| Compound | Symmetry | Case | Theory | Remark | Result | expt. |
|---|---|---|---|---|---|---|
| KO | P-62m | - | r²SCAN | - | calculated lowest direct bandgap 2.685 eV | - |
| ZrTiS4 | I-4m2 | - | r²SCAN | doubtful | density of states within about 0.2 eV of the Fermi energy 0.052 states/eV per atom | - |
| MoS2 | - | isolated sheet, +0.5% in-plane uniaxial strain perpendicular to the shortest lattice vector | HSE | - | calculated band gap 2.13 eV | - |
| LiNaO | P4/nmm | -2.4% biaxial strain in the (001) plane, other dimensions held | WC | - | strain energy per atom 5.959 meV atom⁻¹; average in-plane stress (tensile positive) -3.988 GPa | - |
| tetragonal FeBiO3 | - | +0.8% (001) biaxial strain | rev-vdW-DF2 | - | unit cell dimension a 3.744 Å; cell parameter along the c axis 4.700 Å; crystal density 7.884 g cm⁻³; average nearest-neighbour interatomic distance 1.998 Å; smallest first-neighbour distance of iron 1.851 Å; d_max from Fe to its first coordination shell 1.977 Å | unstrained FeBiO3 (R3c): density 8.31 g/cm³ (polycrystal, pycnometer) |
| Al3PAs2 | Imm2, No. 44 | - | GGA-PBE | - | crystal density 3.205 g cm⁻³; average nearest-neighbour interatomic distance 2.419 Å; unit cell dimension a 3.999 Å; cell length b 12.00 Å; cell parameter along the c axis 5.654 Å; average Al-site bond length (4 nearest neighbors) 2.449 Å | - |
| SnGeSi | P3m1, No. 156 | +2.4% strain along [0001], no Poisson relaxation | r²SCAN | - | average nearest-neighbour interatomic distance 2.551 Å; smallest first-neighbour distance of germanium 2.497 Å; d_max from Ge to its first coordination shell 2.608 Å | - |
| MoCrN2 | Pmm2, No. 25 | - | DFT-LDA | - | density of states within about 0.2 eV of the Fermi energy 0.623 states/eV per atom | - |
| CrZrN2 | P-3m1, No. 164 | - | SevenNet-l3i5 (machine-learned potential) | not the ground state | average volume per atom 10.7 Å3/atom | - |
| PbGeSe2Te | - | isolated sheet, lattice parameters set to PbSnSe2Te values | rVV10 | doubtful | WF 5.84 eV | - |
| V4O | Pm-3m, No. 221 | lattice parameters set to V4N values | DFT-LDA | - | calculated band gap 0.00 eV | - |
| Sb2S3 | - | isolated sheet | GGA-PBE | - | E_vac − E_CBM 5.19 eV | - |
| MoMgO4 | I41/amd, No. 141 | - | GGA-PBEsol | - | calculated band gap 3.68 eV | MoMgO4 (C2/m): band gap 4.97 eV (single crystal, optical absorption edge) |
| ZnMg3F8 | Cmmm, No. 65 | - | GGA-PBEsol | - | conduction-band effective mass 0.53 mₑ | - |
| BiSb3Te6 | - | isolated sheet | PBE0@PBE | - | IP 5.67 eV | - |
| RuIrNi2Al4 | R-3m | - | DFT-LDA | - | density of states within about 0.2 eV of the Fermi energy 0.543 states/eV per atom | - |
| SrAl2ZrO6 | R32 | - | DFT-LDA | - | calculated lowest direct bandgap 3.534 eV | - |
| NiSi2 | I4/mcm, No. 140 | - | DFT-LDA | - | average volume per atom 11.9 Å3/atom | NiSi2 (Fm-3m): volume 13.17 Å³/atom (diffraction) |
| ZrPbSr2O6 | Fm-3m, No. 225 | at 5 GPa | SCAN | - | conduction-band effective mass 0.38 mₑ | - |
| K3Mn2Tl | Cmce | - | GGA-PBE | - | largest on-site spin moment 3.930 Bohr magnetons | - |
| ReLi4O4 | I4/m, No. 87 | - | GGA-PBEsol | doubtful | average Re-site bond length (4 nearest neighbors) 1.917 Å | - |
| Cd5SSe2Te2 | R3m | +1% uniaxial strain along [0001] | GGA-PBE | - | strain energy per atom 0.441 meV atom⁻¹; uniaxial stress (tension positive) 0.538 GPa | - |
| WNi | R-3m, No. 166 | - | GGA-PBE | - | density of states within about 0.2 eV of the Fermi energy 1.076 states/eV per atom; average Fermi velocity 4.317 10⁵ m/s; C11 299.4 GPa; C12 328.6 GPa; C13 136.5 GPa; C33 436.7 GPa | - |
| Nb2ZrHfN4 | Pmmm, No. 47 | +0.75% (100) biaxial strain | GGA-PBEsol | - | density of states within about 0.2 eV of the Fermi energy 0.454 states/eV per atom | - |
| BiSbS3 | - | isolated sheet, biaxially strained in plane by +1.5% | HSE06@PBE | doubtful | E_vac − E_CBM 5.30 eV | - |
| SnHg3 | C2/m, No. 12 | lattice parameters set to In3Sn values | GGA-PBE | doubtful | total density of states (TDOS) at EF 0.308 states/eV per atom; average Fermi velocity 9.918 10⁵ m/s | - |
| GeSi2N4 | I-42d, No. 122 | - | PBE0@PBE | - | calculated lowest direct bandgap 5.469 eV | - |
| In4YN5 | I4/m, No. 87 | +1.5% (001) biaxial strain | r²SCAN | - | unit cell dimension a 7.515 Å; cell parameter along the c axis 4.715 Å; crystal density 7.710 g cm⁻³; average nearest-neighbour interatomic distance 2.311 Å; smallest first-neighbour distance of indium 2.300 Å; d_max from In to its first coordination shell 2.398 Å | - |
| SnO2 | P1 | - | PW91 | - | calculated band gap 2.20 eV | SnO2 (tetragonal, P42/mnm): band gap 3.6 eV |
| V3Ca2Na2O10 | I4/mmm, No. 139 | - | PBE+U | - | unit cell dimension a 3.797 Å; cell parameter along the c axis 27.42 Å | - |
| WZrYbO6 | P4mm, No. 99 | - | GGA-PBEsol | 4f levels left out | density of states within about 0.2 eV of the Fermi energy 0.684 states/eV per atom | - |
| TiZr3S8 | Amm2, No. 38 | - | GGA-PBE | - | enthalpy of formation -1.24 eV/atom | - |